First-principles data

DFT (PBEsol) gives AgRbBi2S4 (#5) a lowest optical phonon at the zone centre (negative if imaginary) of -47.11 cm⁻¹.

r2SCAN meta-GGA gives Ba2AuP (#166) a mean electron effective mass of 0.32 electron masses.

GW (G0W0 from r2SCAN) predicts that Li2BF5 (#141) has a computed band gap of 12.51 eV.

DFT (PBEsol) gives B4P2AsSb (#115) an elastic constant C13 of 73.71 GPa, an elastic constant C33 of 283.0 GPa, an elastic constant C44 of 143.9 GPa, a Poisson's ratio (Hill average) of 0.158, a Vickers hardness (empirical estimate) of 19.11 GPa and a longitudinal speed of sound in a polycrystal of 8.180 km/s.

DFT-LDA gives MgCdO2 (#122) a formation energy of -2.08 eV per atom.

r2SCAN meta-GGA predicts that Rb2InScS4 (#10) has a lowest optical phonon at the zone centre (negative if imaginary) of 62.33 cm⁻¹, a mean electronic relative permittivity of 5.160 and a long-wavelength refractive index (mean over directions) of 2.272.

MACE-MPA-0 (machine-learned potential) gives Cu2NiI4 (I-42m) a formation energy of -0.28 eV per atom.

OFR2 gives SrAlF6 (#225) (+2.4% biaxial strain in the (001) plane) a density of states within about 0.2 eV of the Fermi level of 1.703 states/eV per atom, an energy relative to the unstrained cell of 8.020 meV/atom and a mean in-plane stress, positive in tension of 2.951 GPa.

r2SCAN meta-GGA gives TiPd7 (#225) (+1.5% biaxial strain in the (001) plane) a density of states within about 0.2 eV of the Fermi level of 0.988 states/eV per atom, an energy relative to the unstrained cell of 2.896 meV/atom and a mean in-plane stress, positive in tension of 2.216 GPa.

HSE06 hybrid DFT predicts that zinc-blende CdS (F-43m) (+3% biaxial strain in the (111) plane) has a computed band gap of 1.83 eV. Experimentally, unstrained CdS (β, zincblende, F-43m) has a band gap of 2.5 eV.

DFT (PBEsol) predicts that Cs4Cd2SeS3 (#8) (remark: doubtful) has a hole mass (harmonic mean over directions) of 1.665 m_e.

MS0 gives C40 WSi2 a volume of 13.3 Å³ per atom. In the lab, WSi2 (I4/mmm) shows a volume of 13.48 Å³/atom (diffraction).

DFT (PBEsol) predicts that SrMg2PAs (#107) has a formation energy of -0.85 eV per atom.

DFT (PBEsol) predicts that MgCd2ZnTe4 (#160) has a bulk modulus of 41 GPa.

TPSS predicts that CaPb2SnTe4 (#123) (-1.2% biaxial strain in the (001) plane) has a computed smallest direct gap of 0.822 eV.

MS0 gives Ga2S2Te (#109) (+0.75% biaxial strain in the (110) plane) a computed smallest direct gap of 2.555 eV.